First-principles data

crystal; space group; experimental value; theory; average volume per atom [Å³/atom]
C15 ZrZn2; Fd-3m; volume 16.86 Å³/atom (diffraction); PBE0; 16.8
YAg; Pm-3m; volume 23.52 Å³/atom (diffraction); LAK; 25.5
cubic praseodymium dihydride; -; volume 13.80 Å³/atom (diffraction); r²SCAN+D4; 14.2
hP12-tungsten diboride; -; volume 8.91 Å³/atom (diffraction); BLYP; 9.5
molybdenum diiodide; Cmce, No. 64; volume 34.64 Å³/atom (diffraction); HSEsol; 36.0
lithium tungstate; R-3, No. 148; volume 13.61 Å³/atom (diffraction); HSE06 hybrid DFT; 13.7
Ba3ThSe7; Imm2, No. 44; -; rev-vdW-DF2; 31.4
goslarite (ZnSO4·7H2O); -; -; HSEsol; 8.7
D022 niobium trialuminide; -; -; optB88-vdW; 16.0
chromium germanium carbide MAX phase; P6_3/mmc, No. 194; -; r2SCAN meta-GGA; 11.9
CsCl-type YCu; -; -; PET-OMATPES (a learned potential that was trained on r²SCAN), at its own relaxed structure and not DFT's; 20.7
Lu5Ge3; P6_3/mcm, No. 193; -; HSEsol; 22.5